Q: What does r2SCAN + SOC give for Zn(BH₄)₂ (space group I4₁22, tetragonal)?
A: The E_g (r2SCAN+SOC) is 5.23 eV.

Task: estimate the r2SCAN + SOC result for Mg₂SeBr₂ (space group R3̄m, rhombohedral).
Answer: E_g (r2SCAN+SOC) 3.62 eV

Task: estimate the r2SCAN + SOC result for Cs₄SiS₄ (space group P4₂/nmc, tetragonal).
Answer: E_g (r2SCAN+SOC) 3.11 eV

Task: estimate the r2SCAN + SOC result for C₁₄H₁₃N₃O₃S (space group P2₁, monoclinic).
Answer: E_g (r2SCAN+SOC) 3.55 eV

Q: What does r2SCAN + SOC give for K2ZrGe2O6 (space group C2/m)?
A: The E_g (r2SCAN+SOC) is 3.88 eV.

Task: estimate the r2SCAN + SOC result for Tl₂YGaCl₆ (space group R3̄, rhombohedral).
Answer: E_g (r2SCAN+SOC) 2.96 eV

Task: estimate the r2SCAN + SOC result for RbNb2PSe10 (space group Pc).
Answer: E_g (r2SCAN+SOC) 1.13 eV

Task: estimate the r2SCAN + SOC result for CsAgSrBr4 (space group P21/m).
Answer: E_g (r2SCAN+SOC) 3.49 eV

Q: What does r2SCAN + SOC give for H4B2O4 (space group P21/c)?
A: The E_g (r2SCAN+SOC) is 5.20 eV.

Task: estimate the r2SCAN + SOC result for Cs3Cd2GeBr9 (space group P-3m1).
Answer: E_g (r2SCAN+SOC) 1.25 eV

Q: What does r2SCAN + SOC give for K₂InCl₃ (space group Pmmn, orthorhombic)?
A: The E_g (r2SCAN+SOC) is 3.33 eV.

Task: estimate the r2SCAN + SOC result for BaSiN₂ (space group Cmce, orthorhombic).
Answer: E_g (r2SCAN+SOC) 3.42 eV
Measurements on it find a band gap of 4.1 eV (powder, diffuse reflectance).

Q: What does r2SCAN + SOC give for C₃H₆N₇NaO₂ (space group C2/c, monoclinic)?
A: The E_g (r2SCAN+SOC) is 4.58 eV.

Task: estimate the r2SCAN + SOC result for Ca₂PbBr₆ (space group C2/m, monoclinic).
Answer: E_g (r2SCAN+SOC) 3.21 eV

Q: What does r2SCAN + SOC give for Pb2ZrTiO6 (space group Cm)?
A: The E_g (r2SCAN+SOC) is 3.00 eV.

Q: What does r2SCAN + SOC give for CsAcSeS (space group R3m, rhombohedral)?
A: The E_g (r2SCAN+SOC) is 2.94 eV.

Task: estimate the r2SCAN + SOC result for RbTlS (space group Pnma).
Answer: E_g (r2SCAN+SOC) 1.90 eV

Q: What does r2SCAN + SOC give for Bi₆GeSe₁₀ (space group R3̄m, rhombohedral)?
A: The E_g (r2SCAN+SOC) is 0.08 eV.

Task: estimate the r2SCAN + SOC result for K₂AgPSe₄ (space group Fddd, orthorhombic).
Answer: E_g (r2SCAN+SOC) 1.63 eV

Task: estimate the r2SCAN + SOC result for Fr₃La(PO₄)₂ (space group P3̄m1, trigonal).
Answer: E_g (r2SCAN+SOC) 4.98 eV

Task: estimate the r2SCAN + SOC result for Cs₄CdP₂ (space group R3̄m, rhombohedral).
Answer: E_g (r2SCAN+SOC) 1.06 eV

Q: What does r2SCAN + SOC give for NaScIn₂Br₆ (space group R3, rhombohedral)?
A: The E_g (r2SCAN+SOC) is 2.73 eV.

Q: What does r2SCAN + SOC give for BaSnO₂ (space group P2₁/c, monoclinic)?
A: The E_g (r2SCAN+SOC) is 1.80 eV.

Task: estimate the r2SCAN + SOC result for CsTlCeCl₆ (space group P3̄1c, trigonal).
Answer: E_g (r2SCAN+SOC) 1.40 eV

Q: What does r2SCAN + SOC give for GaAtCl (space group C2/m)?
A: The E_g (r2SCAN+SOC) is 1.70 eV.

Q: What does r2SCAN + SOC give for Cs₂Zn₃Se₄ (space group Ibam, orthorhombic)?
A: The E_g (r2SCAN+SOC) is 2.83 eV.

Q: What does r2SCAN + SOC give for Cs₂Zr(IO₃)₆ (space group R3̄, rhombohedral)?
A: The E_g (r2SCAN+SOC) is 3.82 eV.

Task: estimate the r2SCAN + SOC result for Ba₄AsS₂Br (space group P2/m, monoclinic).
Answer: E_g (r2SCAN+SOC) 0.56 eV

Q: What does r2SCAN + SOC give for Rb₃HTe₂O₈ (space group C2/m, monoclinic)?
A: The E_g (r2SCAN+SOC) is 3.34 eV.

Task: estimate the r2SCAN + SOC result for KNbH₂Cl₈ (space group P1̄, triclinic).
Answer: E_g (r2SCAN+SOC) 2.62 eV

Q: What does r2SCAN + SOC give for BaAl₂Te₄ (space group Cccm, orthorhombic)?
A: The E_g (r2SCAN+SOC) is 1.75 eV.

Q: What does r2SCAN + SOC give for C15H12N2O (space group P-1)?
A: The E_g (r2SCAN+SOC) is 2.73 eV.